Calculated properties

PET-MAD-S 1.6+D3(BJ) (machine-learned potential) gives rhombohedral Cu<sub>2</sub>TeBr<sub>6</sub> (R-3, #148) a K<sub>0</sub> of 17 GPa.
DFT (r2SCAN) gives a neutral missing chromium atom (v<sub>Cr</sub>) (next to 10 Al and 4 Cr) in orthorhombic CrAl (Pnma, #62) (supercell of 32 atoms) (remark: doubtful: the moment doesn't fit the electron count, so bands are partly filled on this k-mesh) a computed gap between the highest occupied and lowest unoccupied levels of 0.000 eV.
DFT (r2SCAN) predicts that fluorine-site oxygen (O<sub>F</sub>) (5-fold site) in tetragonal CsAgF<sub>3</sub> (I4/mcm, #140) (8.33% O-doped) has a unit cell dimension a of 6.216 Å, a cell parameter along the c axis of 9.068 Å, a mean nearest-neighbor distance d<sub>NN</sub> of the dopant site of 2.019 Å and an atomic volume change ΔΩ/Ω<sub>0</sub> of 0.006 %.
MACE-MPA-0 (machine-learned potential) gives CaMn4Ge6 (I-42m) a K<sub>0</sub> of 93 GPa.
DFT (PBEsol) gives a (110)-oriented film of PdNi<sub>2</sub>Zn<sub>3</sub> (roughly 8 Å in thickness, outermost Ni sites occupied by Cu) (remark: doubtful) an average DOS within approximately ±0.2 eV of the Fermi level of 0.405 states/eV per atom.
mBEEF predicts that trigonal HfZrN (P3m1, #156) has an average DOS within approximately ±0.4 eV of the Fermi level of 0.681 states/eV per atom.
hybrid DFT (HSE06) gives a neutral missing zinc atom (v<sub>Zn</sub>) (site 2 of 3) in orthorhombic HgZn<sub>2</sub>S<sub>3</sub> (Pmm2, #25) (relative to the pure elements, supercell of 48 atoms) (remark: doubtful: it includes the strain energy of another functional's geometry) a formation energy of 5.16 eV.
rVV10 predicts that a neutral missing selenium atom (v<sub>Se</sub>) (site 4 of 5) in trigonal In<sub>6</sub>Ga<sub>2</sub>Te<sub>3</sub>Se<sub>5</sub> (P3m1, #156) (supercell of 48 atoms) has a computed maximum bandgap in the neighbourhood of the Fermi energy of 0.207 eV and a computed gap between the highest occupied and lowest unoccupied levels of 0.207 eV.
optB86b-vdW predicts that monoclinic InSb<sub>3</sub>Se<sub>6</sub> (P2<sub>1</sub>/m, #11) (remark: doubtful: it includes the strain energy of another functional's geometry) has a ΔH<sub>f</sub> of -0.31 eV/atom.
MGGAC predicts that a (11-20) slab of trigonal RbGeO<sub>6</sub>I (P312, #149) (10.1-Å-thick slab) has an E<sub>vac</sub> − E<sub>CBM</sub> of 4.71 eV.
PET-OMat-S (machine-learned potential) predicts that TiCu2 (P63/mmc) has an elastic tensor component C<sub>44</sub> of 41.36 GPa, a Poisson's ratio (Voigt–Reuss–Hill average) of 0.325, a longitudinal sound velocity v<sub>l</sub> (polycrystalline) of 5.154 km/s, a S-wave velocity of the polycrystalline material of 2.623 km/s and a Θ<sub>D</sub> (elastic) of 365.8 K.
DFT (PBEsol) gives tetragonal CaSc<sub>4</sub>Ga<sub>5</sub> (P4/mmm, #123) (remark: without LO-TO splitting) a maximum zone-center phonon frequency (no LO-TO splitting) of 242 1/cm.
DFT (r2SCAN) gives LiAgMn2Zr2S8 (Imm2) (remark: not the ground state) a ΔH<sub>f</sub> of -1.28 eV/atom.
DFT (PBEsol) gives a neutral hafnium-on-zirconium antisite defect (Hf<sub>Zr</sub>) (site 2 of 3) in tetragonal HfZr<sub>3</sub>NbN<sub>5</sub> (I4mm, #107) (supercell of 50 atoms) (remark: doubtful) an average DOS within approximately ±0.4 eV of the Fermi level of 0.357 states/eV per atom.
rSCAN gives monoclinic La<sub>2</sub>BiSbO<sub>8</sub> (C2, #5) a conduction-band effective mass of 0.54 m₀.
hybrid DFT (HSE06) gives a (010) slab of orthorhombic argentic fluoride (AgF<sub>2</sub>) (Pbcn, #60) (5.3-Å-thick slab) a computed direct gap E<sub>g</sub>,dir of 0.569 eV. Experiment gives bulk AgF2 (alpha-AgF2, Pbca) a band gap of 2.2 eV (ceramic, spectroscopic ellipsometry).
DFT (PBEsol) gives a neutral missing indium atom (v<sub>In</sub>) (site 2 of 2) in tetragonal ordered MgIn<sub>0.8</sub>Ga<sub>0.2</sub> (P4/mmm, #123) (supercell of 40 atoms) (remark: doubtful) an average DOS within approximately ±0.4 eV of the Fermi level of 0.390 states/eV per atom.
r2SCAN+SOC predicts that a (101) slab of tetragonal Sc<sub>2</sub>PdCu<sub>2</sub> (I4/mmm, #139) (9.6-Å-thick slab) (remark: doubtful: it includes the strain energy of another functional's geometry) has a surface energy per unit area of 1.86 J/m2.
DFT (r2SCAN) gives aluminum-site tin (Sn<sub>Al</sub>) in rhombohedral Ba<sub>2</sub>Mg<sub>3</sub>Al (R-3m, #166) (site fraction 1/4) a unit cell dimension a of 6.410 Å, a cell parameter along the c axis of 15.99 Å, an average bond length at the dopant site (6 nearest neighbors) of 3.299 Å and an atomic volume change ΔΩ/Ω<sub>0</sub> of 0.407 %.
hybrid DFT (HSE06) predicts that a (001) film of VPt3 (about 9 Å thick ({0001} on the underlying hexagonal axes), with Rh for the outermost Pt) has a computed E<sub>g</sub> of 0.00 eV.
r2SCAN+rVV10 gives the (10-10) surface of HfNi3Ge2 (P63/mmc) (10.5 Å film) an E<sub>vac</sub> − E<sub>F</sub> of 4.81 eV.
hybrid DFT (HSE06) predicts that the (100) surface of RbLiZnO2 (I-4m2) (7.0 Å film) has an E<sub>vac</sub> − E<sub>CBM</sub> of 2.02 eV.
DFT (PBEsol) predicts that tetragonal Nb<sub>5</sub>Mo (P4/mmm, #123) has an elastic tensor component C<sub>33</sub> of 288.7 GPa, an elastic tensor component C<sub>44</sub> of 27.87 GPa, a Poisson's ratio (Voigt–Reuss–Hill average) of 0.396, a longitudinal sound velocity v<sub>l</sub> (polycrystalline) of 5.294 km/s, a S-wave velocity of the polycrystalline material of 2.198 km/s and a Θ<sub>D</sub> (elastic) of 287.5 K.
PBEsol+DMFT predicts that monoclinic Mn<sub>2</sub>FePtNi<sub>8</sub> (Cm, #8) has a highest long-lived on-site d-electron moment in the paramagnetic (PM) phase of 3.564 μ_B and a largest instantaneous d-shell magnetic moment of 3.719 μ_B.
WC gives orthorhombic K<sub>2</sub>PdTe<sub>2</sub> (Cmc2<sub>1</sub>, #36) (remark: doubtful: it includes the strain energy of another functional's geometry) a ΔH<sub>f</sub> of -0.77 eV/atom.
DFT (r2SCAN) predicts that monoclinic HfTi<sub>2</sub>SiO<sub>8</sub> (P2, #3) has a unit cell dimension a of 4.525 Å, a unit cell dimension b of 5.428 Å and a cell parameter along the c axis of 4.883 Å.
DFT (PBEsol) gives a (100) slab of tetragonal BaPt<sub>2</sub>Zn<sub>4</sub> (P4<sub>2</sub>/mnm, #136) (7.9-Å-thick slab) an E<sub>vac</sub> − E<sub>F</sub> of 3.94 eV.
HSE12s gives hexagonal YbPdPb (P-62m, #189) a computed E<sub>g</sub> of 0.00 eV.
hybrid DFT (HSE06) gives tetragonal SrCo<sub>4</sub>Ge<sub>6</sub> (I-42m, #121) (remark: doubtful: it includes the strain energy of another functional's geometry) a ΔH<sub>f</sub> of -0.08 eV/atom.
DFT (r2SCAN) predicts that a (110) slab of tetragonal Sr<sub>3</sub>YZn<sub>4</sub> (P4/mmm, #123) (5.3-Å-thick slab) has an E<sub>vac</sub> − E<sub>F</sub> of 2.76 eV.
HSE03 gives the (110) surface of CrGeO4 (I41md) (8.8 Å film) an ionisation energy of 8.30 eV.
AM05 gives a (010) slab of monoclinic AgIn<sub>2</sub>Te<sub>3</sub>I (Cm, #8) (11.1-Å-thick slab) (remark: doubtful: it includes the strain energy of another functional's geometry) a surface energy per unit area of 0.32 J/m2.